Task: estimate the DFT (LDA) result for tricalcium silicate (space group P-43m).
Answer: atomic volume 13.0 A^3/atom
As measured, Ca3SiO5 (Cm) has a volume of 13.36 Å³/atom (diffraction).

Q: What does vdW-DF-cx give for Ba2LuPO6 (space group Fm-3m)?
A: The atomic volume is 12.6 A^3/atom.

Task: estimate the hybrid DFT (HSE06) result for ZnHg2MgTe4 (space group R3m).
Answer: calculated smallest valence-to-conduction band gap at the same k-point 0.743 eV and hole effective mass (harmonic mean over directions) 0.161 m_e

Q: What does DFT-PBEsol give for V3C2N (space group Immm) (+1.5% (001) biaxial strain)?
A: The atomic volume is 8.8 A^3/atom.

Task: estimate the evGW0@PBEsol result for SnPS3 (space group R-3) (-1% uniaxial strain along [11-20]).
Answer: calculated smallest valence-to-conduction band gap at the same k-point 2.543 eV

Q: What does PET-OMat-S (machine-learned potential) give for PtCoCaO6 (space group P312) (fixed CaIrPtO6 cell)?
A: The frequency of the lowest Γ-point optical mode (negative values denote imaginary frequencies) is 150.7 cm⁻¹.

Q: What does MACE-MPA-0 (machine-learned potential) give for GaInNAs (space group P3m1)?
A: The atomic volume is 19.7 A^3/atom.

Task: estimate the PET-OMat-S (machine-learned potential) result for ferroelectric lithium niobate (space group R3c) (+1% (11-20) biaxial strain).
Answer: E(ε) − E(0) 1.346 meV/atom and average of the two in-plane principal stresses (tension taken as positive) 1.971 GPa

Task: estimate the PET-OMAD-S (machine-learned potential) result for silver aluminate (space group I-42d).
Answer: Hill-averaged shear modulus G_H 27.39 GPa, E_Hill 76.54 GPa, energy relative to the R-3m phase 141.7 meV/atom, polycrystalline Poisson's ratio ν (Hill average) 0.397, longitudinal sound velocity v_l (polycrystalline) 5.396 km s⁻¹ and speed of sound (shear waves, polycrystal) 2.228 km s⁻¹

Task: estimate the DFT (r2SCAN) result for TiNH (space group F-43m).
Answer: a-axis length 4.656 Å, theoretical density 4.138 g/cm3 and average distance from each atom to its closest neighbor 2.016 Å

Q: What does HISS give for SrCaBi4O8 (space group Cm) (-1.2% biaxial strain in the (100) plane)?
A: The calculated bandgap is 4.27 eV.

Task: estimate the HSE06+D3 result for hafnium disulfide (space group R-3m).
Answer: frequency of the lowest Γ-point optical mode (negative values denote imaginary frequencies) 158.2 cm⁻¹

Task: estimate the DFT-PBEsol result for TaNbMn2 (space group P4/mmm) (on the lattice of HfNbMn2) (remark: without LO-TO splitting).
Answer: highest-frequency Γ mode without LO–TO splitting 266 cm⁻¹

Task: estimate the r2SCAN+D3(BJ) result for ZrSnSSe3 (space group Cm).
Answer: atomic volume 25.2 A^3/atom

Task: estimate the r2SCAN+D3(BJ)-ATM result for AlSrSiO4F (space group C2/c).
Answer: atomic volume 11.4 A^3/atom

Task: estimate the DFT (r2SCAN) result for ordered In0.5Ga0.5As (space group P3m1).
Answer: theoretical density 5.423 g/cm3, average distance from each atom to its closest neighbor 2.518 Å, a-axis length 4.163 Å, unit-cell edge length c 20.46 Å and mean bond length between the As site and its 4 nearest neighbours 2.554 Å

Q: What does DFT-PBEsol give for BeZn3Se4 (space group P3m1)?
A: The atomic volume is 21.0 A^3/atom.

Task: estimate the M06 result for half-Heusler PdYSb.
Answer: calculated smallest valence-to-conduction band gap at the same k-point 1.971 eV

Task: estimate the r2SCAN+SOC result for YbPdLi4 (space group F-43m) (remark: doubtful).
Answer: D(E) averaged from about 0.2 eV below to about 0.2 eV above E_F 1.669 states/eV per atom

Task: estimate the MACE-MPA-0 (machine-learned potential) result for NbCaBa2O6 (space group C2/m).
Answer: frequency of the lowest Γ-point optical mode (negative values denote imaginary frequencies) 23.71 cm⁻¹

Q: What does DFT-PBEsol give for IrMoNbZr (space group F-43m)?
A: The atomic volume is 16.7 A^3/atom.

Q: What does DFT-PBEsol give for Co2Si2Ge (space group P-3m1)?
A: The intrinsic resistivity at 300 K is 34.0 μΩ-cm.

Q: What does DD-RSH-CAM give for magnesium cyanamide (space group P63/mmc)?
A: The calculated bandgap is 6.47 eV.

Task: estimate the DFT (r2SCAN) result for ordered Mg0.5Zn0.5O (space group P-4m2) (-4.5% (001) biaxial strain).
Answer: calculated smallest valence-to-conduction band gap at the same k-point 2.182 eV
In experiments on Mg0.5Zn0.5O (alloy, P63mc), the band gap is 4.5 eV (film).

Q: What does r2SCAN+rVV10 give for LaZnAl (space group Ima2)?
A: The calculated bandgap is 0.00 eV.

Q: What does WC give for calcium hydride (space group P42/mnm)?
A: The calculated smallest valence-to-conduction band gap at the same k-point is 2.705 eV.

Q: What does DFT (r2SCAN) give for Ga4V2Sc (space group I4/mmm)?
A: The formation enthalpy is -0.48 eV/atom.

Q: What does TASK give for magnesium germanium nitride (space group R-3m) (-1% (10-10) biaxial strain)?
A: The calculated bandgap is 3.90 eV.
As measured, MgGeN2 (Pna21) has a band gap of 4.28 eV (film, optical transmittance).

Q: What does DFT (r2SCAN) give for HfSc2N (space group Immm) (-2.4% (001) biaxial strain)?
A: The D(E) averaged from about 0.2 eV below to about 0.2 eV above E_F is 0.738 states/eV per atom, the average electron speed at the Fermi level is 2.963 10⁵ m/s, the E(ε) − E(0) is 19.13 meV/atom and the average of the two in-plane principal stresses (tension taken as positive) is -7.303 GPa.

Q: What does r2SCAN0+SOC give for SnSc2ZnN4 (space group I-4)?
A: The calculated smallest valence-to-conduction band gap at the same k-point is 4.861 eV.

Q: What does PET-MAD-S 1.6 (machine-learned potential) give for AlAgRbF6 (space group C2) (fixed RbAgGaF6 cell)?
A: The frequency of the lowest Γ-point optical mode (negative values denote imaginary frequencies) is 55.33 cm⁻¹.

Task: estimate the DFT-PBEsol result for GaAu2CdBa (space group I-4m2).
Answer: frequency of the lowest Γ-point optical mode (negative values denote imaginary frequencies) 43.11 cm⁻¹, phonon resistivity ρ_ph perpendicular to c at T = 300 K 26.48 μΩ-cm, phonon resistivity ρ_ph parallel to c at T = 300 K 59.83 μΩ-cm, total EPC strength λ 0.644 and electron mean free path λ (300 K) 4.882 nm